First-principles data

VMoSe4 (P-6m2) (on the lattice of NbMoSe4) was studied in LDA, where its net moment equals 0.12 μB/atom.
Eu3Zn3Sb4 (I-43d) was studied in PBE+U, where its net moment equals 0.00 μB/atom.
BaSrMn2O6 (P63/mmc) ((0001) plane strained biaxially by +3%) was studied in PBEsol (remark: not the ground state), where its net moment equals 0.60 μB/atom.
In the lab, Co (Fm-3m) shows a net moment of 1.75 μB/atom (extrapolated to 0 K, by extrapolation from cubic alloys). fcc cobalt (antiferromagnetic order between adjacent (111) planes) was studied in WC, where its net moment equals 0.00 μB/atom.
When unstrained Fe0.3333Co0.3333Ni0.3333 (alloy, Fm-3m) is measured, the saturation moment per atom is 1.7 μB (5 K, SQUID magnetometry). Within PBEsol, FeCoNi (Amm2) (+3% biaxial strain in the (001) plane, other dimensions held) is found to have a net moment of 1.62 μB/atom.
Co3Ni4Cu (P4mm) (+2% uniaxial strain along [100], other dimensions held) was studied in PBE, where its net moment equals 0.93 μB/atom.
SmOCl (samarium oxychloride) (P4/nmm) ((110) plane strained biaxially by +0.8%) was studied in PBEsol, where its net moment equals 1.67 μB/atom.
Experimentally, Ni (Fm-3m) has a saturation moment per atom of 0.6 μB (bulk value). Within SCAN, Ni (nickel) (Fm-3m) is found to have a net moment of 0.74 μB/atom.
Within HSE03, CrN (chromium nitride) (I4/mmm) is found to have a net moment of 0.00 μB/atom.
CrTiCN (Pmmm) (sheared by +3% between the [010] and [001] axes) was studied in PBE, where its net moment equals 0.00 μB/atom.
Ba2ZrRuO6 (C2/m) was studied in revTPSS, where its net moment equals 0.20 μB/atom.
Within PBEsol, LiLa2FeO6 (R-3) (-1.2% biaxial strain in the (0001) plane) is found to have a net moment of 0.30 μB/atom.